{"compound": "Ca2CrO4", "space_group": "I4/mmm", "method": "LDA", "net moment [μB/atom]": 0.26}
{"compound": "Hg4Mg3Se2Te5", "space_group": "R3m", "method": "GGA-PBEsol", "calculated band gap [eV]": 0.00}
{"compound": "Nb-Rh compound Nb3Rh", "space_group": "Pm-3n", "experiment": "band gap = 0 eV (a metal, no gap)", "method": "GGA-PBEsol", "calculated band gap [eV]": 0.00}
{"compound": "AgSb2Br12", "space_group": "P-1", "system": "+2.4% (001) biaxial strain, out-of-plane dimension fixed", "method": "HISS", "density of states within about 0.4 eV of the Fermi level [states/eV per atom]": 0.189}
{"compound": "Au-Ni-Sn-Bi compound Au2Ni2SnBi", "space_group": "Cmcm", "method": "GGA-PBEsol", "density of states within about 0.4 eV of the Fermi level [states/eV per atom]": 0.699}
{"compound": "Hf6Ga2C", "space_group": "P4/mmm", "method": "r²SCAN", "volume [Å³/atom]": 18.5}
{"compound": "MnNi6Zn", "space_group": "P-6m2", "system": "-3.6% uniaxial strain along [1-100], other dimensions held", "method": "MACE-MPA-0 (machine-learned potential)", "energy relative to the unstrained cell [meV/atom]": 13.48, "uniaxial stress, positive in tension [GPa]": -11.13}
{"compound": "WMo3S6Se2", "space_group": "Imm2", "system": "shear strain of +3.6% between the [001] and [100] directions", "method": "GFN1-xTB (tight binding)", "remark": "doubtful: it relaxed to a cell whose proportions differ from the given one's by over 8%", "hole mass (harmonic mean over directions) [m_e]": 1.231, "energy relative to the unstrained cell [meV/atom]": 4.396, "shear stress [GPa]": 2.169}
{"compound": "HgInAsSe", "space_group": "R3m", "method": "r²SCAN", "energy of formation [eV/atom]": -0.34}
{"compound": "FeRh2Al", "space_group": "P4/mmm", "system": "spins parallel", "method": "LDA", "net moment [μB/atom]": 1.03}
{"compound": "ordered W0.5Mo0.5Ni", "space_group": "P4/mmm", "system": "at the lattice parameters of WMoRu2", "method": "LDA", "density of states within about 0.2 eV of the Fermi level [states/eV per atom]": 1.083, "mean Fermi velocity [10⁵ m/s]": 3.347}
{"compound": "KLiSeO4", "space_group": "I-4m2", "method": "MACE-MPA-0 (machine-learned potential)", "volume [Å³/atom]": 24.3}
{"compound": "PtO2 (platinum oxide)", "space_group": "Pa-3", "method": "MVS", "onset of strong absorption (10 per μm) [eV]": 1.842, "reflectance at 589 nm [%]": 28.74, "refractive index at 589 nm": 3.196, "extinction coefficient at 589 nm": 0.577, "refractive index at 193 nm": 1.893, "extinction coefficient at 193 nm": 2.283}
{"compound": "Ru-Cu-Pd compound RuCu6Pd2", "space_group": "Immm", "method": "PET-OMat-S (machine-learned potential)", "shear modulus (Hill average) [GPa]": 54.22, "Young's modulus (Hill average) [GPa]": 146.6, "Poisson's ratio (Hill average)": 0.352, "longitudinal speed of sound in a polycrystal [km/s]": 4.883, "transverse speed of sound in a polycrystal [km/s]": 2.335, "elastic Debye temperature [K]": 333.4}
{"compound": "La-Gd-Ni-Ga compound LaGdNi4Ga2", "space_group": "P-6m2", "system": "at p = 4 GPa", "method": "PET-OMat-S (machine-learned potential)", "volume [Å³/atom]": 16.8}
{"compound": "IAtCl2", "space_group": "P-1", "system": "at p = 0.5 GPa", "method": "ωB97X", "calculated band gap [eV]": 5.41}